Calculated properties

We ran hybrid DFT (HSE06) on In3Al2P5 (#8) and found that its calculated widest gap near the Fermi level is 1.958 eV and its calculated gap between filled and empty levels is 1.958 eV. Measurements on In3Al2P5 (alloy, P63mc) find a band gap of 2.23 eV (nanostructure, 300 K, photoluminescence).